| Compound | Symmetry | Functional | Remark | Enthalpy of formation [eV per atom] | experimental value |
|---|---|---|---|---|---|
| Ruddlesden-Popper Sr2TiO4 | I4/mmm | RPBE | doubtful: it includes the strain energy of another functional's geometry | -3.1 | formation enthalpy = -2288 kJ/mol (298 K, Kubaschewski's thermochemical tables) |
| ScBi2FeO6 | R3 | DFT (PBE) | doubtful: it includes the strain energy of another functional's geometry | -1.7 | - |
| intermetallic MnCd | Pm-3m, cubic | RPBE | not the ground state | 0.2 | - |
| ReSeTe | P-6m2, hexagonal | PBE+D3(BJ) | - | 0.1 | - |
| Ti2TaVC4 | C2/m | SevenNet-l3i5 (machine-learned potential) | - | -0.7 | - |
| WC-type MoN | P-6m2 | DFT (PBE) | - | -0.3 | MoN (phase not stated): formation enthalpy = -17 kcal/mol |
| NbMoS3Se | P3m1, trigonal | PBE+D3(BJ) | - | -1.0 | - |
| WReS4 (tungsten rhenium sulfide) | P-6m2, hexagonal | PET-MAD-S 1.6 (machine-learned potential) | doubtful: it includes the strain energy of another functional's geometry | -0.6 | - |